First-principles data

With PBEsol, we obtain for CsBiF4 [R-3m] (at 6 GPa) a volume of 17.7 Å³ per atom.
With rigid-ion Morse (force field), we obtain for GeTi3O8 [No. 160] (biaxial ε∥ = +2.4%, (0001) plane) a volume of 23.2 Å³ per atom.
Calculations on full-Heusler MnNi2Ge (under uniaxial strain of -1.5% in the [001] direction) with PET-OMat-S (machine-learned potential) yield an energy relative to the unstrained cell of -0.145 meV/atom and a uniaxial stress, positive in tension of 0.226 GPa.
When DyNi2Al3 (P6/mmm) is measured, a = 8.92, c = 3.936 Å (HoNi2.6Ga2.4 type). Calculations on DyNi2Al3 [No. 191] with PBE yield a lattice constant a of 9.007 Å and a lattice constant c of 4.065 Å.
With r2SCAN, we obtain for Al6N5As [No. 8] a volume of 12.0 Å³ per atom.
Calculations on InAlSb2 [P3m1] with HSE06@PBE yield a theoretical band gap of 1.12 eV.
With PBEsol, we obtain for L10 NiCu [No. 123] (biaxial ε∥ = -1.6%, (001) plane) (remark: without LO-TO splitting) a top optical phonon of 290 cm⁻¹.
With r²SCAN+rVV10, we obtain for In8WSSe6 [No. 156] (P = 0.5 GPa) a volume of 27.6 Å³ per atom.
Experimentally, unstrained C (Fd-3m) has a volume of 5.67 Å³/atom (323 K, diffraction). With PBE, we obtain for diamond (carbon) (under uniaxial strain of +4.5% in the [001] direction) a volume of 5.9 Å³ per atom.
Calculations on KCuAgI3 [No. 25] with PBE yield a mean electron mass of 0.22 electron masses.
With PBE, we obtain for Pb2NbTiO6 [P4/mmm] an energy of formation of -2.18 eV per atom.
Calculations on ordered CdSe0.75Te0.25 [No. 156] (under uniaxial strain of -1.5% in the [0001] direction) with PET-OMat-S+D3(BJ) (machine-learned potential) yield an energy relative to the unstrained cell of 1.069 meV/atom and a uniaxial stress, positive in tension of -0.771 GPa.
With HSE06@PBE, we obtain for Li2CaSiO4 [I-42m] (at 10 GPa) a theoretical band gap of 7.89 eV.
With LDA, we obtain for ScIn2AlO6 [No. 8] (biaxial ε∥ = +2%, (010) plane) a mean electron mass of 0.32 electron masses.
Experiment gives CoSi (P213) a formation enthalpy of -100 kJ/mol, or -0.52 eV/atom (298 K). Calculations on CsCl-type cobalt monosilicide with LDA yield an energy of formation of -0.44 eV per atom.
With PET-MAD-S 1.6 (machine-learned potential), we obtain for CuIn4 [No. 139] (remark: doubtful: it relaxed to a cell whose proportions differ from the given one's by over 8%) a volume of 22.3 Å³ per atom.
With PBE+D3(BJ), we obtain for ZrPtS4 [No. 156] a bulk modulus of 46 GPa.
With HSE06@PBE, we obtain for CsLuC2O6 [C2/c] (at 10 GPa) a theoretical band gap of 6.72 eV.
With r2SCAN, we obtain for Ba2SnZrO6 [No. 123] an energy of formation of -3.09 eV per atom.
With PBE, we obtain for NiCu4Zn5 [No. 123] (biaxial ε∥ = -1.6%, (001) plane) a volume of 12.9 Å³ per atom.
Calculations on a sheet of WSe2 (+1% biaxial strain in its plane) with HSE06 yield a theoretical band gap of 2.03 eV.
With LDA, we obtain for CdI2-type magnesium diiodide [No. 164] (biaxial ε∥ = +2%, (0001) plane) a mean electron mass of 0.43 electron masses.
Calculations on KCrS2 [R-3m] with PBEsol yield a bulk modulus of 62 GPa.
Calculations on LuGa2AlSe6 [No. 146] with MS2 yield a hole mass (harmonic mean over directions) of 0.766 m_e.